DFT results

MnGa₄ (Im3̄m, No. 229), +3% shear deformation between [110] and [001] / DFT (LDA) (remark: not the ground state) / density of electronic states g(E) within roughly 0.2 eV on either side of the Fermi level: 0.539 states/eV per atom / spin polarization near E_F: 34.10 % / maximum spin magnetic moment on a single atom: 0.444 Bohr magnetons; vs measured: unstrained MnGa4 (cubic PtHg4 type, Im-3m): ordered moment = 0.8 μB (for Mn, 1.5 K, neutron powder diffraction)
Rh₅TlAl₄ (P4/mmm, No. 123) / hybrid DFT (HSE06) / density of electronic states g(E) within roughly 0.2 eV on either side of the Fermi level: 0.211 states/eV per atom
TiNbMo₆ (P4/mmm, No. 123), +4.5% shear deformation between [110] and [001] / rMS-RPBEl / density of electronic states g(E) within roughly 0.2 eV on either side of the Fermi level: 0.594 states/eV per atom
Ni₂W₂Si₃Ge (P4mm, No. 99), +1.5% shear deformation between [100] and [001] / hybrid DFT (HSE06) / density of electronic states g(E) within roughly 0.2 eV on either side of the Fermi level: 0.550 states/eV per atom / strain energy E_s: 0.555 meV per atom / shear stress τ: 0.335 GPa
HfV₂N (Cmmm, No. 65) / DFT (r2SCAN) / density of electronic states g(E) within roughly 0.2 eV on either side of the Fermi level: 0.936 states/eV per atom / average Fermi velocity: 2.105 10⁵ m/s
Rh₃Ni₂Cu (P3m1, No. 156) / DFT (PBEsol) / density of electronic states g(E) within roughly 0.2 eV on either side of the Fermi level: 1.480 states/eV per atom / spin polarization near E_F: -14.90 % / maximum spin magnetic moment on a single atom: 0.686 Bohr magnetons
MnSi (Pm3̄m, No. 221) / rMS-RPBEl / density of electronic states g(E) within roughly 0.2 eV on either side of the Fermi level: 0.963 states/eV per atom / average Fermi velocity: 3.990 10⁵ m/s
RbCd₄P₂Bi (R3̄m, No. 166) / DFT (r2SCAN) / density of electronic states g(E) within roughly 0.2 eV on either side of the Fermi level: 0.095 states/eV per atom
Sc₄CdCu₂Zn (R3̄m, No. 166), +0.75% equibiaxial strain in (0001) / DFT (LDA) / density of electronic states g(E) within roughly 0.2 eV on either side of the Fermi level: 0.953 states/eV per atom
Ir₈Ni (I4/mmm, No. 139) / WC / density of electronic states g(E) within roughly 0.2 eV on either side of the Fermi level: 1.109 states/eV per atom
NbRu₂Zn (Fm3̄m, No. 225) / DFT (PBEsol) / density of electronic states g(E) within roughly 0.2 eV on either side of the Fermi level: 0.873 states/eV per atom / average Fermi velocity: 3.549 10⁵ m/s / Voigt–Reuss–Hill shear modulus: 89.49 GPa / VRH-averaged elastic modulus E: 239.1 GPa / C11: 323.8 GPa / C12: 202.3 GPa
Zr₂CrAg (P4/mmm, No. 123), lattice fixed to that of Zr₂MoAg / DFT (r2SCAN) / density of electronic states g(E) within roughly 0.2 eV on either side of the Fermi level: 0.986 states/eV per atom / average Fermi velocity: 3.123 10⁵ m/s
NbSb (P213) / hybrid DFT (HSE06) / density of electronic states g(E) within roughly 0.2 eV on either side of the Fermi level: 0.585 states/eV per atom / Voigt–Reuss–Hill shear modulus: 83.06 GPa / VRH-averaged elastic modulus E: 211.0 GPa / C11: 268.4 GPa / C12: 95.35 GPa / C44: 80.84 GPa
SnS (P6₃/mmc, No. 194) / rSCAN / density of electronic states g(E) within roughly 0.2 eV on either side of the Fermi level: 0.138 states/eV per atom
PrTiGe (P4/nmm), +2.4% biaxial strain in the (100) plane / DFT (PBEsol) (remark: doubtful) / density of electronic states g(E) within roughly 0.2 eV on either side of the Fermi level: 3.465 states/eV per atom / spin polarization near E_F: 70.98 %
YNiIn (P-62m), +2% biaxial strain in the (10-10) plane / DFT (PBEsol) / density of electronic states g(E) within roughly 0.2 eV on either side of the Fermi level: 0.808 states/eV per atom / mean in-plane stress σ_∥ (positive = tensile): 2.538 GPa